Calculated properties

According to r2SCAN+rVV10, lithium metaantimonate (LiSbO3) [#148] has a m*_DOS,e of 0.45 mₑ, a DOS effective mass m_d* for holes of 15.83 mₑ, a minimum CB to CB+1 separation ΔE_min around the CBM of 2.91 eV, an electron effective mass in the lightest direction of 0.41 mₑ, a maximum directional electron effective mass of 0.56 mₑ and an absolute CBM offset between spin channels of 0.00 eV. At the DFT (r2SCAN) level, MoGa2 [#63] shows an average volume per atom of 15 Å³ per atom. According to DFT (r2SCAN), Li3Ga3As4O12 [P21212] has a compression modulus of 48 GPa. At the hybrid DFT (HSE06) level, Cu2SiO3 [P212121] shows an average volume per atom of 18 Å³ per atom. At the DFT (r2SCAN) level, Ti8Ru13Ge7 [Cm] shows an average volume per atom of 14 Å³ per atom. According to r2SCAN+rVV10, HfGa31Sb32 [#215] has a density of 5.64 g/cm3, an energy above the convex hull of competing phases of 41 meV/atom and a crystal binding energy relative to isolated atoms of 3.15 eV/atom. According to DFT (r2SCAN), CsRb3InHf2ZrSbO12 [#156] has a heat of formation of -2.6 eV/atom. At the DFT (r2SCAN) level, the (331) surface of ScCo2Sb [Fm-3m] shows a WF of 3.5 eV. According to DFT (r2SCAN), the (331) surface of Sr2FeMoO6 [Fm-3m] has a surface energy of 1.2 J m-2. At the DFT (r2SCAN) level, gamma-Nb4N3 [I4/mmm] shows a heat of formation of -1.1 eV/atom. According to G0W0 from r2SCAN, before the exciton, MgSb2O6 [P321] has a calculated G0W0 band gap without excitonic effects of 4.81 eV. According to r2SCAN+rVV10, Ca9Sn7Se16 [#223] has a magnetization M of 0.0 μ_B/atom. According to HSEsol, monoclinic gallium sesquisulfide [#9] has a calculated min. direct gap of 2.95 eV, a density of 3.67 g/cm3 and an energy above the convex hull of competing phases of -30 meV/atom. Experiment gives it a band gap of 3.05 eV (monoclinic, single crystal, 300 K, thermoreflectance) and a density of 3.7 g/cm³ (monoclinic, 298 K). At the DFT (r2SCAN) level, Cs2Na2PbSi11As10P2 [#6] shows a compression modulus of 28 GPa. According to hybrid DFT (HSE06), Cs2Ge2O3 [#199] has a heat of formation of -1.4 eV/atom. According to DFT (r2SCAN), SrSc2S4 [#63] has a heat of formation of -2.3 eV/atom. According to band alignment (HSE06, as a correction to r2SCAN+rVV10), GaTi2VO8(0 0 1) surface [#64] (against: Si) has a CBO with respect to Si (HSE06) of -1.59 eV, an energy barrier for hole transfer from silicon calculated with the HSE06 hybrid functional of 2.88 eV and a HSE06 carrier barrier min(ΔE_c, ΔE_v) from Si of -1.59 eV. According to DFT (r2SCAN), delta-lithium metaaluminate has an average volume per atom of 8 Å³ per atom. In experiments on LiAlO2 (P41212), the volume is 10.43 Å³/atom (345 K, diffraction). According to r2SCAN+rVV10, CsBi2CuSe4(1 3 1) surface [#36] has a surface energy of 0.4 J m-2. At the DFT (r2SCAN) level, NaLi2TaSi4O12 [#5] shows a magnetization M of 0.0 μ_B/atom. According to DFT (r2SCAN), Ba3C12O2 [P-3m1] has a shear modulus μ of 60 GPa and a modulus of elasticity of 147 GPa. At the hybrid DFT (HSE06) level, Si15O8N14 [#36] shows a calculated min. direct gap of 1.53 eV. According to DFT (r2SCAN), CsTi15O6N12 [#162] has a shear modulus μ of 57 GPa and a modulus of elasticity of 147 GPa. At the DFT (r2SCAN) level, orthorhombic perovskite scandium chromite(0 0 1) surface shows a surface energy of 1.9 J m-2.